With DFT-HSE06, we obtain for the calcium yttrium hafnium oxide CaY2HfO6 [R3] a calculated direct gap E_g^dir of 6.46 eV and a ρ of 5.89 g/cc.
Calculations on CsMg(N3)3 [R-3m] with DFT-r2SCAN yield a calculated direct gap E_g^dir of 4.16 eV.
With DFT-PBE, we obtain for CsB2F7 [Pba2] a calculated direct gap E_g^dir of 7.84 eV.
With DFT-HSE06, we obtain for the silver vanadium chloride AgVCl6 [C2/c] a calculated direct gap E_g^dir of 1.57 eV.
With DFT-r2SCAN, we obtain for cryolite-type Na3YF6 a calculated direct gap E_g^dir of 7.55 eV.
With r²SCAN+rVV10, we obtain for RbRuBrF5 [P-1] a calculated direct gap E_g^dir of 1.51 eV.
Calculations on the potassium aluminum fluoride K3Al2F9 [P4/mmm] with DFT-HSE06 yield a calculated direct gap E_g^dir of 7.62 eV.
As measured, SrTiO3 (I4/mcm) has a band gap of 3.26 eV (perovskite, single crystal, 3 K, optical absorption). As measured, SrTiO3 (Pm-3m) has a density of 5.122 g/cm³ (293 K). Calculations on tetragonal SrTiO3 [I4/mcm] with r²SCANh yield a calculated direct gap E_g^dir of 3.16 eV, a ρ of 5.16 g/cc and a decomposition energy ΔE_d (compound minus competing phases) of -48 meV/atom.
Calculations on Na4VO4F [P21] with DFT-r2SCAN yield a calculated direct gap E_g^dir of 4.56 eV.
Calculations on BiBO2F2 [P21] with DFT-HSE06 yield a calculated direct gap E_g^dir of 5.47 eV, a ρ of 6.43 g/cc and a decomposition energy ΔE_d (compound minus competing phases) of 52 meV/atom.
Measurements on Y2O3 (Ia-3) find a band gap of 5.6 eV (approximate). Calculations on hexagonal Y2O3 [P-3m1] with DFT-HSE06 yield a calculated direct gap E_g^dir of 6.10 eV.
Calculations on YBiF6 [P-6] with DFT-r2SCAN yield a calculated direct gap E_g^dir of 6.24 eV.